DFT results

| Formula | Symmetry | Case | Functional | Remark | Result | lab value |
|---|---|---|---|---|---|---|
| Ni<sub>3</sub>Sn<sub>4</sub> | C2/m, #12 | (010) biaxial strain, ε = -0.8% | PBEsol | - | cell volume per atom 17.3 Å3/atom | unstrained Ni3Sn4 (C2/m): volume = 17.86 Å³/atom (diffraction) |
| Sn<sub>2</sub>Si<sub>2</sub>Ge<sub>3</sub>C | Fmm2, #42 | - | rev-vdW-DF2 | doubtful: it includes the strain energy of another functional's geometry | E<sub>form</sub> 0.25 eV atom⁻¹ | - |
| NbSSe | - | freestanding sheet, biaxial in-plane strain ε = -1.5% | SevenNet-0 (machine-learned potential) | - | total energy per atom referenced to zero strain 4.857 meV per atom; avg. in-plane σ<sub>2D</sub> (tension > 0) -1.530 N/m | - |
| BiSbN<sub>2</sub>Cl<sub>2</sub> | Cmmm, #65 | P = 3 GPa | PET-OMat-S (machine-learned potential) | - | cell volume per atom 19.5 Å3/atom | - |
| Hf<sub>3</sub>Nb<sub>3</sub>C<sub>4</sub> | P3m1, #156 | - | r2SCAN | - | cell volume per atom 14.3 Å3/atom | - |
| Al<sub>4</sub>N<sub>3</sub>F<sub>3</sub> | C2, #5 | (001) biaxial strain, ε = -1% | r2SCAN | - | effective mass of electrons 0.39 m0 | - |
| V2IrNiSi2 | R3m | - | PBEsol | - | E<sub>form</sub> -0.23 eV atom⁻¹ | - |
| Cu<sub>2</sub>ClBr | P3m1, #156 | - | PBEsol | - | E<sub>form</sub> -0.37 eV atom⁻¹ | - |